orthorhombic LuNiB4 (Pbam, orthorhombic); r2SCAN; ΔHf -0.59 eV atom⁻¹
Heusler Ni2MnSn (Fm-3m, cubic); r2SCAN; ΔHf -0.24 eV atom⁻¹; vs observed: formation enthalpy = -119 kJ/mol (give or take 0.03, by high-temperature direct reaction calorimetry)
monoclinic K2Fe(CO3)(PO4) (P21/m, monoclinic); r2SCAN+U; ΔHf -2.12 eV atom⁻¹
tetragonal TiPt5Zn2 (I4/mmm, tetragonal); r2SCAN; ΔHf -0.75 eV atom⁻¹
triclinic Mn5In3O12 (P1, triclinic); r2SCAN+U; ΔHf -1.93 eV atom⁻¹
triclinic C8H16CuN6O7 (P-1, triclinic); r2SCAN+rVV10; ΔHf -0.50 eV atom⁻¹
hexagonal Sc6IrSn2 (P-62m, hexagonal); r2SCAN; ΔHf -0.72 eV atom⁻¹
tetragonal SrRuAsF (P4/nmm, tetragonal); r2SCAN; ΔHf -2.11 eV atom⁻¹
K2LiPaS4 (P2/m); r2SCAN+rVV10; ΔHf -1.70 eV atom⁻¹
Nb3VS8 (R-3m); r2SCAN+rVV10; ΔHf -1.15 eV atom⁻¹
monoclinic Na3CaMgCr3Si8O24 (P2, monoclinic); r2SCAN+U; ΔHf -2.94 eV atom⁻¹
monoclinic Ce5ZrN6 (C2/m, monoclinic); r2SCAN; ΔHf -1.74 eV atom⁻¹